DFT results

* ordered Cd₀.₅Zn₀.₅S (112̄0) in R3m, 3.9 Å film: GGA-PBEsol calculated minimum direct band gap 2.537 eV
* zirconium germanate (ZrGeO₄) in I4₁/a, neutral Vac_Zr center, 24-atom cell, from the pure elements: LDA (remark: doubtful: it includes the strain energy of another functional's geometry) defect formation energy 17.9 eV
* MgSiAs2 in R-3m, neutral Li interstitial, 52-atom cell: vdW-DF-C09 near-Fermi-level density of states (DOS, window half-width ≈ 0.4 eV) 0.346 states/eV per atom
* GeSiN₂O in P2₁, B_Si center, 25% B: LAK cell spin magnetic moment 1 μ_B, maximum local spin moment 0.287 μ_B
* ordered Mg₀.₅Cd₀.₅S in R3̄m, neutral Vac_S center, 28-atom cell: LDA calculated largest gap near EF 1.278 eV, calculated E_gap (HOMO-LUMO) 1.278 eV
* KAgGeF₆ in F4̄3m, Al_Ge center, 1 in 4: GGA-PBE unit cell dimension a 8.457 Å, mean dopant–neighbour distance over the 6 closest atoms 1.864 Å, ΔV_atom/V_atom -4.312 %
* potassium phosphide (K₃P) in P6₃/mmc, (0001) surface, 20.3 Å film: GGA-PBE E_vac − E_CBM 1.9 eV
* SnCuO₂ in P4mm, Al_Cu center, 1 in 8: PET-OMAD-S (machine-learned potential) (remark: doubtful: it includes the strain energy of another functional's geometry) substitution energy E_sub -3.9 eV
* magnesium metasilicate (MgSiO₃) in Imm2: LDA calculated largest gap near EF 4.608 eV, calculated E_gap (HOMO-LUMO) 4.608 eV; vs lab value: MgSiO3 (enstatite, Pbca): band gap 8.8 eV (300 K, normal-incidence specular reflectance)
* aluminum nitride (AlN) in F4̄3m, (1 1 0) surface, 7.8 Å film: HSE06@PBE ionisation energy 6.4 eV; vs lab value: AlN (P63mc): ionisation energy 9.5 eV (air-exposed epitaxial film, unchanged after sputter and anneal, synchrotron ARUPS)
* Ga₂AlSbAs₂ (0 1 0) in Imm2, 12.5 Å film: CHGNet 0.3.0 (machine-learned potential) surface energy σ 0.3 J m⁻²
* Mg3SSeTe in P3m1: PET-OMat-S (machine-learned potential) V/N 28 Å³/atom
* C49 titanium disilicide (0 0 1) in Cmcm, 8.9 Å film: GGA-PBE E_vac − EF 4.5 eV; vs lab value: TiSi2 (Fddd): work function 3.95 eV
* 2H-TaS2 in P63/mmc, sheet, 1 layer: LDA E_vac − EF 6.2 eV; vs lab value: TaS2 (P63/mmc): work function 5.6 eV
* AlB2 in P6/mmm, (11-20) surface, 6.0 Å film: LDA (remark: doubtful: it includes the strain energy of another functional's geometry) surface energy σ 2.5 J m⁻²
* SrCaIr₃O₈ in R3m, neutral Vac_Ir center, 26-atom cell, from the pure elements: BLYP (remark: doubtful: it includes the strain energy of another functional's geometry) defect formation energy 2.6 eV
* NbMoN₂ in Pmm2, Sb_Mo center, 12.5% Sb: GGA-PBE near-Fermi-level density of states (DOS, window half-width ≈ 0.4 eV) 0.356 states/eV per atom
* ordered Hf₀.₇₅Ti₀.₂₅S₂ in P2/m: PBE+D3(BJ) V/N 21 Å³/atom
* In₂CO in P6̄m2: GGA-PBEsol unit cell dimension a 3.861 Å, lattice parameter c 4.723 Å, D_calc 7.017 g/cm3, nearest-neighbor distance averaged over all atoms 2.229 Å, minimum nearest-neighbour distance 2.229 Å
* V2CO in R-3m, (11-20) surface, 5.9 Å film: GGA-PBEsol near-Fermi-level density of states (DOS, window half-width ≈ 0.2 eV) 0.693 states/eV per atom
* Hf₂ZrTiO₈ in I4̄2m, neutral Vac_Hf center, 24-atom cell: GGA-PBE (remark: doubtful: the moment doesn't fit the electron count, so bands are partly filled on this k-mesh) calculated largest gap near EF 3.241 eV, calculated E_gap (HOMO-LUMO) 0.000 eV
* strontium nitride fluoride (Sr₂NF) in R3̄m: GGA-PBE (remark: without LO-TO splitting) highest optical phonon frequency at Γ 413 cm-1
* tetragonal barium peroxide in I4/mmm, Sr_Ba center, 1 in 8: PBE+D3(BJ) substitution energy E_sub 0.1 eV
* Sn₇GeSi₄C₄ in Cm: GGA-PBEsol formation energy per atom 0.2 eV/atom